Calculated properties

Formula & Symmetry & Case & Method & Remark & Result & expt. \\
\hline
rhombohedral B$_4$C & - & - & r²SCAN+D3 & - & lattice constant a 5.617 Å; lattice constant c 12.041 Å & a = 5.6, c = 12.1 Å \\
Cs2CO3 & P21/c & - & PBE & - & formation energy -1.74 eV per atom & formation enthalpy = -1119 kJ/mol (298 K) \\
monoclinic Sn$_2$P$_2$Se$_6$ & P2$_1$/c, no. 14 & - & LAK & it relaxed far from the starting structure & volume 29.2 Å³ per atom & volume = 25.25 Å³/atom (diffraction) \\
δ-TiH$_2$ & Fm-3m, no. 225 & - & LDA & - & formation energy -0.70 eV per atom & formation enthalpy = -140 kJ/mol \\
ScAlO3 perovskite & Pnma & - & B3LYP & - & isotropic shear modulus 123 GPa; isotropic Young's modulus 311 GPa; isotropic Poisson's ratio 0.262; elastic constant C11 449 GPa; elastic constant C12 154 GPa; elastic constant C13 128 GPa & shear modulus = 140 GPa (perovskite, isotropic aggregate value) \\
Y2Mo4O15 & P21/c & on the r2SCAN structure & an optimally tuned hybrid with spin-orbit coupling & - & computed band gap 5.74 eV & band gap = 3.5 eV (monoclinic, powder, UV-vis diffuse reflectance) \\
FeB-type LaSi & - & - & vdW-DF2 & - & volume 27.6 Å³ per atom & volume = 25.16 Å³/atom (diffraction) \\
cubic ErPdBi & F-43m, no. 216 & - & SCAN & - & isotropic shear modulus 47.9 GPa; isotropic Young's modulus 123 GPa; isotropic Poisson's ratio 0.286; elastic constant C11 156 GPa; elastic constant C12 65.8 GPa; elastic constant C13 65.8 GPa & Young's modulus = 110 GPa (half-Heusler, polycrystal, PEM) \\
B1 ZrN & - & - & r²SCAN+rVV10 & - & formation energy -2.02 eV per atom & formation enthalpy = -87 kcal/mol (298 K) \\
cubic CdTe & - & - & HSEsol & - & computed band gap 1.51 eV & band gap = 1.44 eV (cubic, direct) \\
pseudo-hollandite TlCr$_5$Se$_8$ & - & - & PBEsol & - & volume 19.6 Å³ per atom & volume = 20.76 Å³/atom (diffraction) \\
SbSeI & Pnma & - & r2SCAN & - & lattice constant a 9.069 Å; lattice constant b 4.172 Å; lattice constant c 10.745 Å & a = 8.708, b = 4.131, c = 10.422 Å (on the paper's own axes) \\
cubic Cd$_4$As$_2$I$_3$ & Pa-3, no. 205 & - & PBE+D3 & - & formation energy -0.32 eV per atom & - \\
L21 Ni$_2$NbSn & - & - & r²SCAN+D3 & - & longitudinal speed of sound 5.25 km/s; transverse speed of sound 2.29 km/s; Debye temperature 308 K & Debye temperature = 206 K (calorimetric, low-temperature specific heat) \\
hexagonal TaFe$_2$ & P6$_3$/mmc, no. 194 & - & r²SCAN+D4 & - & formation energy -0.08 eV per atom & formation enthalpy = -57.8 kJ/mol, or -0.2 eV/atom \\
tetragonal Eu$_2$ZnGe$_2$OS$_6$ & P-42$_1$m, no. 113 & - & PBE0 & - & net magnetic moment 1.17 μB per atom & - \\
ErSi2 & P6/mmm & - & RPBE & - & lattice constant a 4.125 Å; lattice constant c 3.916 Å & a = 3.799, c = 4.09 Å (hexagonal, AlB2 type, Si-deficient, also given as ErSi1.7) \\
α-CsCl & - & - & PBEsol, Reuss's bound at 300 K, on the crystal relaxed again in that & - & bulk modulus 15 GPa & bulk modulus = 18 GPa (CsCl structure, 298 K, adiabatic) \\
Ca2Mg5Si8O22(OH)2 & C2/m & - & PBE0 & - & formation energy -2.88 eV per atom & formation enthalpy = -12355 kJ/mol, or -3.1232 eV/atom (tremolite, 298.15 K) \\
orthorhombic CsHoZnTe$_3$ & Cmcm, no. 63 & - & r²SCAN+rVV10 & - & volume 35.2 Å³ per atom & volume = 35.31 Å³/atom (153 K, diffraction) \\
zircon-type EuVO$_4$ & - & - & optB86b-vdW & - & spin moment of Eu 6.01 μB & - \\
orthorhombic PrPt & Pnma, no. 62 & - & PBEsol & - & volume 23.8 Å³ per atom & - \\
zircon-type ScPO$_4$ & I4$_1$/amd, no. 141 & - & PBE0 & - & volume 10.5 Å³ per atom & volume = 10.50 Å³/atom (diffraction) \\
orthorhombic EuF$_3$ & - & - & LDA & - & spin moment of Eu 5.88 μB & - \\
Cr$_2$AlC MAX phase & - & - & revPBE+D3 & - & spin moment of Cr 0.49 μB; spin moment of C 0.02 μB & - \\
delafossite LaCuO$_2$ & R-3m, no. 166 & - & PBE & without LO-TO splitting & highest zone-center phonon frequency 621 cm⁻¹ & highest zone-centre phonon = 652 cm⁻¹ (3-layer polytype, powder, Raman) \\
tetragonal Cu$_2$ZnSnSe$_4$ & I-42m, no. 121 & - & AM05 & - & formation energy -0.36 eV per atom & Cu2ZnSnSe4 (I-4): formation enthalpy = -0.5079 eV/atom (calorimetry of direct synthesis from the elements) \\
layered LiCoO2 & R-3m & on the r2SCAN+U structure & G0W0@r²SCAN & - & computed least direct gap 2.99 eV & - \\
cubic Fe$_2$MnGa & Fm-3m, no. 225 & - & r2SCAN & - & cohesive energy 3.90 eV per atom & - \\
scacchite (MnCl$_2$) & - & - & LAK & - & lattice constant a 3.741 Å; lattice constant c 17.454 Å & a = 3.68 Å \\
monoclinic ICl & P2$_1$/c, no. 14 & - & r²SCAN+D4 & - & lattice constant a 12.101 Å; lattice constant b 4.355 Å; lattice constant c 11.749 Å; cell angle β 115.64 degrees & - \\
cubic Ba$_2$NiWO$_6$ & Fm-3m, no. 225 & - & revPBE+D3 & - & spin moment of Ni 1.57 μB & ordered moment = 2.3 μB (perovskite, for Ni, neutron diffraction) \\